formula & space group & case & theory & remark & result & experiment \\
\hline
Sb$_3$ScSe$_3$Te$_3$ & Cm & - & PBE+D3(BJ) & - & density 6.049 g cm⁻³; average nearest-neighbor distance 2.811 angstrom; lattice constant a 19.50 angstrom; lattice parameter b 4.086 angstrom; c-axis lattice parameter 7.148 angstrom; β angle of the conventional unit cell 96.84 degrees & - \\
S$_5$SeSn$_3$ & P3m1 & +2% uniaxial strain along [11-20] & GLLB-SC & - & calculated band gap E$_g$ 1.41 eV & - \\
D022 Al$_3$Ta & - & - & PW91 & - & D(E) averaged from about 0.2 eV below to about 0.2 eV above E$_F$ 0.159 states/eV per atom; mean Fermi velocity ⟨v$_F$⟩ 3.355 10⁵ m/s & - \\
Cr5P4I4 & P3m1 & - & revPBE & doubtful: it includes the strain energy of another functional's geometry & formation energy from the elements -0.04 eV per atom & - \\
δ′-NbN & P63/mmc & - & SCAN & - & volume 10.6 Å3/atom & volume 10.55 Å³/atom (diffraction) \\
La2PbSnO6 & R-3 & +1.2% uniaxial strain along [11-20] & PBE & - & lattice constant a 6.212 angstrom; c-axis lattice parameter 14.81 angstrom; density 6.982 g cm⁻³; average nearest-neighbor distance 2.206 angstrom; minimum distance from La to its nearest neighbors 2.357 angstrom; maximum distance from La to its first-shell neighbors 2.614 angstrom & - \\
AuScSe$_2$ & P3m1 & +1.2% biaxial strain in the (11-20) plane & PBEsol & - & strain energy per atom 0.643 meV atom⁻¹; average in-plane normal stress (+ tensile, − compressive) 0.424 GPa & - \\
ReO3-type O$_3$W & - & - & PBEsol & - & bulk modulus K 247 GPa & O3W (P21/c): bulk modulus 27 GPa \\
ReSSe & P-6m2 & - & PBE+D3(BJ) & - & density 9.174 g cm⁻³; average nearest-neighbor distance 2.466 angstrom; lattice constant a 3.175 angstrom; average distance from the Re site to its 6 nearest neighbors 2.466 angstrom & - \\
Ga4PAs2Sb & Pm & - & r²SCAN & doubtful & hole effective mass (harmonic mean over directions) 0.084 m0 & - \\
CNNbW & Cm & - & LDA & - & volume 10.3 Å3/atom & - \\
Ag$_2$NiPd & Pmmm & - & RPBE & - & calculated band gap E$_g$ 0.00 eV & - \\
MgHgS2 & R3m & - & PBE & - & C$_{13}$ 35.01 GPa; C$_{33}$ 84.74 GPa; C$_{44}$ 14.98 GPa; Poisson's ratio from the Hill-averaged bulk and shear moduli 0.352; speed of sound (longitudinal, polycrystalline) 3.970 km s⁻¹; aggregate shear-wave velocity V$_S$ 1.897 km s⁻¹ & - \\
Hg$_2$SSe & P3m1 & +1.5% uniaxial strain along [0001] & LDA & - & volume 26.6 Å3/atom & - \\
GeSi$_3$ & P-4m2 & - & PET-MAD-S 1.6 (machine-learned potential) & - & arithmetic mean of the Voigt and Reuss shear moduli 52.02 GPa; E$_{Hill}$ 129.1 GPa; C$_{11}$ 160.2 GPa; C$_{12}$ 31.69 GPa; C$_{13}$ 57.92 GPa; C$_{33}$ 132.6 GPa & - \\
CaAgP & P-62m & +1.5% uniaxial strain along [0001], other dimensions held & PBEsol+D3(BJ) & - & calculated band gap E$_g$ 0.00 eV & - \\